formula; space group; case; observed; functional; remark; computed band gap [eV]
wurtzite AlP; P63mc; (10-10) surface, 6.7 Å film; bulk AlP (F-43m): band gap 2.5 eV (4 K, excitonic edge of the indirect gap); HSE06; -; 2.59
Hf3ZrO8; P-42m; -; -; LAK; -; 5.14
ZnGa₂P₂I₂; -; 2D sheet; -; HSEsol; doubtful: the step to a band edge, which was taken from another method's bands, may not hold here; 2.68
TaInS₂; P6̄m2; (112̄0)-oriented surface, 4.9 Å thick film; -; PBEsol; -; 0.00
TiTaVSi₆; P2; -; -; PBEsol; -; 0.00
Sb₄Se₃Te₃; P2/m; 2D sheet, 1 monolayer; bulk Sb2Se1.5Te1.5 (alloy): optical gap 0.09 eV (optical properties); LDA; -; 0.30
Ga₂AlAs₂Sb; P3m1; (112̄0)-oriented surface, 6.2 Å thick film; -; PBEsol; doubtful: the gap is so narrow that the bands may be crossed or inverted; 0.09
InCu₃O₂; R3̄m; -; -; PBE+U+D3(BJ); -; 0.00
InGaAl₂O₆; R3; -; -; GW (G0W0 from PBE); -; 4.99
In₃P₂As; Imm2; -; -; r2SCAN; -; 0.68
WMoSe₃Te; C2/m; 2D sheet, 2 ML; -; r2SCAN; -; 1.00
Cd2ZnSeTe2; P3m1; (11-20) surface, 6.6 Å film; -; HSE06@PBE; -; 2.25
SnGeTe₂; P4/mmm; (110)-oriented surface, 12.2 Å thick film; -; HSE06; -; 0.69
PbSnSeTe; R3m; (112̄0)-oriented surface, 8.8 Å thick film; -; HSE06@PBE; -; 1.17
V2WC3; P-62c; (10-10) surface, 8.5 Å film; -; r2SCAN; -; 0.00
ZrN; -; (101̄0) thin film, ~11 Å thick, outermost N replaced by C; -; LDA; -; 0.00
Bi2InSbS6; Cm; -; -; HSE06@PBE; -; 1.45
NaCu₄Sb₂; R3̄m; (112̄0)-oriented surface, 10.7 Å thick film; -; r2SCAN; -; 0.00
Ga2NP; P3m1; (11-20) surface, 3.6 Å film; -; PBE; -; 2.28
HfN; Immm; -; HfN (Fm-3m): band gap 0 eV (a metal, no gap); PBEsol; -; 0.00
HfO₂; Pca2₁; -; HfO2 (monoclinic, P21/c): band gap 6.0 eV (approximate); PBEsol; -; 4.41
SrCa₂F₆; I4/mmm; (100)-oriented surface, 3.9 Å thick film; -; HSE06@PBE; -; 7.94
MnZnS₂; P4/mmm; (110)-oriented surface, 9.8 Å thick film; -; r2SCAN; -; 0.00
ZrSnSi₂O₈; Cm; -; -; HSE03; -; 4.94
SnSi₂Ge₃N₈; Pm; -; -; HSEsol; -; 3.64
SnSi₃; C2/m; (100)-oriented surface, 6.6 Å thick hydrogen-passivated film; -; HSE06@PBE; -; 1.79
TiS₃; P2₁/m; 2D sheet, 2 ML; bulk TiS3 (P21/m): optical gap 1.0 eV (rounded literature value); HSEsol; -; 1.08
ZrGeO4; I41/a; (001) surface, 5.3 Å film; -; HSE06@PBE; -; 5.58
GaAs; -; -; band gap 1.4 eV (300 K); PBE+D3; -; 0.25
In4P3Sb; P-43m; -; -; LDA; -; 0.00
MoPb₂; P6₂22; (0001)-oriented surface, 15.1 Å thick film; -; PBEsol0; -; 0.00
Pt2NiCd; C2/m; -; -; LDA; -; 0.00